[Boltzmann equation in r2SCAN+U] Gd3CuO6 [P-1], temperature: 300 (remark: without scattering by spins): mean lattice thermal conductivity in r2SCAN+U at 300 K = 3.52 W/(m K), lattice thermal conductivity in its worst direction at 300 K by the Boltzmann equation in r2SCAN+U = 3.00 W/(m K), ratio of the best direction's lattice thermal conductivity to the worst's at 300 K by the Boltzmann equation in r2SCAN+U = 1.31
[Boltzmann equation in r2SCAN+U] rhombohedral bismuth ferrite, temperature: 300 (remark: without scattering by spins): mean lattice thermal conductivity in r2SCAN+U at 300 K = 3.77 W/(m K), lattice thermal conductivity in its worst direction at 300 K by the Boltzmann equation in r2SCAN+U = 3.67 W/(m K), ratio of the best direction's lattice thermal conductivity to the worst's at 300 K by the Boltzmann equation in r2SCAN+U = 1.04; vs lab value: thermal conductivity 2.17 W/(m K) (295 K, optothermal Raman thermometry)
[Boltzmann equation in r2SCAN+U] BaMnV2O8 [C2/c], temperature: 300 (remark: without scattering by spins): mean lattice thermal conductivity in r2SCAN+U at 300 K = 2.41 W/(m K), lattice thermal conductivity in its worst direction at 300 K by the Boltzmann equation in r2SCAN+U = 1.96 W/(m K), ratio of the best direction's lattice thermal conductivity to the worst's at 300 K by the Boltzmann equation in r2SCAN+U = 1.62
[Boltzmann equation in r2SCAN+U] LaMoO3 [Pnma], temperature: 300 (remark: without scattering by spins): mean lattice thermal conductivity in r2SCAN+U at 300 K = 5.20 W/(m K), lattice thermal conductivity in its worst direction at 300 K by the Boltzmann equation in r2SCAN+U = 5.01 W/(m K), ratio of the best direction's lattice thermal conductivity to the worst's at 300 K by the Boltzmann equation in r2SCAN+U = 1.07
[Boltzmann equation in r2SCAN+U] Gd2ZrO5 [P2_1/c], temperature: 300 (remark: without scattering by spins): mean lattice thermal conductivity in r2SCAN+U at 300 K = 1.81 W/(m K), lattice thermal conductivity in its worst direction at 300 K by the Boltzmann equation in r2SCAN+U = 1.50 W/(m K), ratio of the best direction's lattice thermal conductivity to the worst's at 300 K by the Boltzmann equation in r2SCAN+U = 1.44
[Boltzmann equation in r2SCAN+U] TiV2O4 [Cmmm], temperature: 300 (remark: without scattering by spins): mean lattice thermal conductivity in r2SCAN+U at 300 K = 13.65 W/(m K), lattice thermal conductivity in its worst direction at 300 K by the Boltzmann equation in r2SCAN+U = 8.73 W/(m K), ratio of the best direction's lattice thermal conductivity to the worst's at 300 K by the Boltzmann equation in r2SCAN+U = 2.46
[Boltzmann equation in r2SCAN+U] LuCuO2 [R-3m], temperature: 300: mean lattice thermal conductivity in r2SCAN+U at 300 K = 22.1 W/(m K), lattice thermal conductivity in its worst direction at 300 K by the Boltzmann equation in r2SCAN+U = 20.71 W/(m K), ratio of the best direction's lattice thermal conductivity to the worst's at 300 K by the Boltzmann equation in r2SCAN+U = 1.20, mean width of the phonons, as a share of their frequency, at 300 K by the Boltzmann equation in r2SCAN+U = 1.40 %, share of the lattice thermal conductivity that is tunnelling between modes at 300 K by the Boltzmann equation in r2SCAN+U = 0.00 %
[Boltzmann equation in r2SCAN+U] Mn2Ge3O8 [P4332], temperature: 300 (remark: without scattering by spins): mean lattice thermal conductivity in r2SCAN+U at 300 K = 7.34 W/(m K), lattice thermal conductivity in its worst direction at 300 K by the Boltzmann equation in r2SCAN+U = 7.34 W/(m K), ratio of the best direction's lattice thermal conductivity to the worst's at 300 K by the Boltzmann equation in r2SCAN+U = 1.00
[Boltzmann equation in r2SCAN+U] Li4Mn3O8 [C2/m], temperature: 300 (remark: without scattering by spins): mean lattice thermal conductivity in r2SCAN+U at 300 K = 5.69 W/(m K), lattice thermal conductivity in its worst direction at 300 K by the Boltzmann equation in r2SCAN+U = 2.80 W/(m K), ratio of the best direction's lattice thermal conductivity to the worst's at 300 K by the Boltzmann equation in r2SCAN+U = 2.56
[Boltzmann equation in r2SCAN+U] Rb2NaVOF5 [I4mm], temperature: 300 (remark: without scattering by spins): mean lattice thermal conductivity in r2SCAN+U at 300 K = 1.93 W/(m K), lattice thermal conductivity in its worst direction at 300 K by the Boltzmann equation in r2SCAN+U = 1.91 W/(m K), ratio of the best direction's lattice thermal conductivity to the worst's at 300 K by the Boltzmann equation in r2SCAN+U = 1.02
[Boltzmann equation in r2SCAN+U] manganese orthogermanate [Fd-3m], temperature: 300 (remark: without scattering by spins): mean lattice thermal conductivity in r2SCAN+U at 300 K = 11.8 W/(m K), lattice thermal conductivity in its worst direction at 300 K by the Boltzmann equation in r2SCAN+U = 11.80 W/(m K), ratio of the best direction's lattice thermal conductivity to the worst's at 300 K by the Boltzmann equation in r2SCAN+U = 1.00
[Boltzmann equation in r2SCAN+U] MnVO4 [Cmcm], temperature: 300 (remark: without scattering by spins): mean lattice thermal conductivity in r2SCAN+U at 300 K = 6.90 W/(m K), lattice thermal conductivity in its worst direction at 300 K by the Boltzmann equation in r2SCAN+U = 5.54 W/(m K), ratio of the best direction's lattice thermal conductivity to the worst's at 300 K by the Boltzmann equation in r2SCAN+U = 1.37
[Boltzmann equation in r2SCAN+U] ZnAlCrO4 [P4_122], temperature: 300 (remark: without scattering by spins): mean lattice thermal conductivity in r2SCAN+U at 300 K = 30.71 W/(m K), lattice thermal conductivity in its worst direction at 300 K by the Boltzmann equation in r2SCAN+U = 30.55 W/(m K), ratio of the best direction's lattice thermal conductivity to the worst's at 300 K by the Boltzmann equation in r2SCAN+U = 1.01
[Boltzmann equation in r2SCAN+U] karrooite (magnesium dititanate), temperature: 300: mean lattice thermal conductivity in r2SCAN+U at 300 K = 10.76 W/(m K), lattice thermal conductivity in its worst direction at 300 K by the Boltzmann equation in r2SCAN+U = 10.08 W/(m K), ratio of the best direction's lattice thermal conductivity to the worst's at 300 K by the Boltzmann equation in r2SCAN+U = 1.15, mean width of the phonons, as a share of their frequency, at 300 K by the Boltzmann equation in r2SCAN+U = 2.59 %, share of the lattice thermal conductivity that is tunnelling between modes at 300 K by the Boltzmann equation in r2SCAN+U = 6.29 %
[Boltzmann equation in r2SCAN+U] Ni34Ti3O40 [I4/mmm] (remark: without scattering by spins): mean lattice thermal conductivity in r2SCAN+U at 300 K = 15.5 W/(m K)
[Boltzmann equation in r2SCAN+U] ZrWO4 [P2/c], temperature: 300 (remark: without scattering by spins): mean lattice thermal conductivity in r2SCAN+U at 300 K = 12.7 W/(m K), lattice thermal conductivity in its worst direction at 300 K by the Boltzmann equation in r2SCAN+U = 9.83 W/(m K), ratio of the best direction's lattice thermal conductivity to the worst's at 300 K by the Boltzmann equation in r2SCAN+U = 1.67